[hybrid DFT (HSE06)] AgVF6 (space group R-3): computed band gap = 3.02 eV
[hybrid DFT (HSE06)] Ag2ZnSiS4 (space group Pc): computed band gap = 2.93 eV; vs experimental value: band gap = 3.28 eV (monoclinic, direct)
[hybrid DFT (HSE06)] HgZnSn2P4 (space group I-42m): computed band gap = 0.77 eV
[hybrid DFT (HSE06)] Li25Zr12CN23 (space group P1): computed band gap = 2.46 eV
[hybrid DFT (HSE06)] SrAlGeN3 (space group Cc): computed band gap = 4.27 eV
[hybrid DFT (HSE06)] WMoO6 (space group Pc): computed band gap = 3.08 eV
[hybrid DFT (HSE06)] GdO(OH) (space group P21/m): computed band gap = 5.51 eV
[DD-r2SCANH with spin-orbit coupling] Sr2Ca3Si2N6 (space group C2/c): computed band gap = 3.65 eV
[hybrid DFT (HSE06)] Ga4SiS8 (space group F-43m): computed band gap = 1.35 eV
[DD-r2SCANH with spin-orbit coupling] Ba2ZrNbO6 (space group R3): computed band gap = 2.34 eV
[r2SCAN+rVV10] HgMo2Te4 (space group P-6m2): computed band gap = 0.90 eV
[r2SCANh] Sr8Sn7TeO24 (space group P-1): computed band gap = 2.73 eV
[DFT (r2SCAN)] MgCo8Al7 (space group Pm-3m): computed band gap = 0.00 eV
[hybrid DFT (HSE06)] SrCu2SiSe4 (space group I-42m): computed band gap = 1.70 eV
[GW (G0W0 from r2SCAN)] NaLiSc2Te4 (space group P-3m1), start: r²SCAN: computed band gap = 1.80 eV
[hybrid DFT (HSE06)] MgNb2O6 (space group C2/c): computed band gap = 3.73 eV; vs experimental value: MgNb2O6 (Pbcn): optical gap = 4.2 eV (single crystal, 15 K, optical absorption edge)